First-principles data

compound; symmetry; system; functional; remark; result; experimental value
B1 PbTe; -; -; B3LYP; -; calculated minimum direct band gap 1.769 eV; smallest direct gap = 0.32 eV (rocksalt, 300 K, direct)
tetragonal Cd₃Al; I4/mmm; 8 GPa; DFT (PBE); -; "c 8.500 Å; calculated density 7.947 g/cm^3; mean nearest-neighbor separation 2.992 Å; average distance from the Cd site to its 12 nearest neighbors 2.997 Å"; -
monoclinic K₆Mn₂O₇; P2₁/c; -; PBE+U; -; atomic volume 19.1 Å^3/atom; -
1T-PtSe₂; -; -; PBE+D3(BJ); -; "N(E) within ~0.2 eV of EF 0.243 states/eV per atom; average electron speed at the Fermi level 4.751 10⁵ m/s"; -
SiS2; Pa-3; -; DFT (PBEsol); -; atomic volume 15.4 Å^3/atom; SiS2 (I-42d): volume = 21.34 Å³/atom (diffraction)
Sc5AlN6; C2/m; -; PET-OMAD-S (machine-learned potential); -; enthalpy of formation -1.93 eV atom⁻¹; -
rhombohedral Zr₃Ge₃N₈; R3; -; PET-OMat-S (machine-learned potential); -; "elastic modulus C11 159.3 GPa; elastic modulus C12 94.48 GPa; elastic modulus C13 139.4 GPa; elastic modulus C33 244.2 GPa; elastic modulus C44 42.24 GPa"; -
monoclinic Ir₂Ni₆TaSi₃; Pm; -; PET-OMat-S (machine-learned potential); without LO-TO splitting; ω_max(Γ) 403 1/cm; -
cubic PtLiSi; F-43m; -; SevenNet-l3i5 (machine-learned potential); -; bulk modulus B0 109 GPa; -
Mg2Zn2S3Se; P3m1; +2.4% biaxial strain in the (10-10) plane; GW (G₀W₀@PBE); -; calculated minimum direct band gap 3.143 eV; -
rhombohedral In₂SeS; R3m; -; r2SCAN+D3(BJ); -; electron effective mass m* 0.15 m_e; -
GaAlP2; P-4m2; -; DFT (PBEsol); without LO-TO splitting; ω_max(Γ) 451 1/cm; -
orthorhombic GeTiO₄; Pmn2₁; -; rigid-ion Morse (force field); -; atomic volume 9.9 Å^3/atom; -
SbB2N3; P63/mcm; -; rev-vdW-DF2; -; electron effective mass m* 0.28 m_e; -
WSeTe; -; two-dimensional (2D) nanosheet; hybrid DFT (HSE06); -; calculated minimum direct band gap 1.782 eV; -
trigonal Ti₂NbCu₃; P3m1; -; r2SCAN+SOC; doubtful: it includes the strain energy of another functional's geometry; enthalpy of formation 0.20 eV atom⁻¹; -
rhombohedral PbMn₄SeTe₄; R3m; -; DFT-LDA; -; net magnetization 1.95 μ_B/atom; -
w-InN; -; -; PET-OMat-S (machine-learned potential); without LO-TO splitting; ω_max(Γ) 538 1/cm; InN (F-43m): highest zone-centre phonon = 457 cm⁻¹ (film, Raman scattering)
hexagonal NiSe; P6₃mc; -; DFT-LDA; doubtful: it includes the strain energy of another functional's geometry; energy per atom referenced to the R3m structure 170.2 meV per atom; -
orthorhombic TaNbN₂; Pmma; -; PET-OMat-S (machine-learned potential); -; enthalpy of formation -1.09 eV atom⁻¹; -
monoclinic Li₆NbAsO₈; P2; ε_[010] = +2%, uniaxial; vdW-DF-C09; -; calculated bandgap energy 2.85 eV; -
orthorhombic Ta₂NbC₃; Immm; -; DFT (r2SCAN); -; atomic volume 11.2 Å^3/atom; -
Ga2NP; R3m; at 12 GPa; DFT (PBE); -; (V − V0)/V0 -9.280 %; -
orthorhombic ZnB₄Ge; Pmmm; 9 GPa; DFT (PBEsol); -; "distance from zinc to the furthest atom in its first coordination sphere 2.434 Å; (V − V0)/V0 -5.634 %"; -